DFT results

Crystal, Space group, System, experiment, Method, Remark, Result
fct CoPt, -, -, "ordered moment 1.7 μB (for Co, on a powder)", HSE06, doubtful: the cell isn't fully relaxed, mean density of states in a window of roughly ±0.4 eV centred on E_F 0.555 states/eV per atom; degree of spin polarisation around E_F -68.93 %; maximum local spin moment 2.381 μ_B
MoCoGa, I4mm, -, -, PBEsol, -, mean density of states in a window of roughly ±0.4 eV centred on E_F 0.691 states/eV per atom; degree of spin polarisation around E_F 5.50 %; maximum local spin moment 0.230 μ_B
RuIr2Co, I-4m2, "point defect Mn(Ir) (site 1 of 2), 1 out of 16", -, mBEEF, -, mean density of states in a window of roughly ±0.4 eV centred on E_F 0.966 states/eV per atom; degree of spin polarisation around E_F 2.78 %; maximum local spin moment 3.092 μ_B
Sc4Ir7Ge6, Im-3m, "point defect Ag(Ir) (6-fold site), dopant: Ag, 14.3%", -, PBEsol, -, mean density of states in a window of roughly ±0.4 eV centred on E_F 0.407 states/eV per atom
SnSi3, P3m1, -, -, r2SCAN+SOC, -, mean density of states in a window of roughly ±0.4 eV centred on E_F 0.070 states/eV per atom
Cr3Ir, Pm-3n, "point defect Sn(Ir), dopant: Sn, 25%", -, HSE06, -, mean density of states in a window of roughly ±0.4 eV centred on E_F 0.694 states/eV per atom
Ti3Fe4P4, Immm, "vanadium on the Ti site (6-fold site), 1 out of 9", -, GAM, -, mean density of states in a window of roughly ±0.4 eV centred on E_F 0.789 states/eV per atom
Nb5WC2N4, Imm2, -, -, BEEF-vdW, -, mean density of states in a window of roughly ±0.4 eV centred on E_F 0.328 states/eV per atom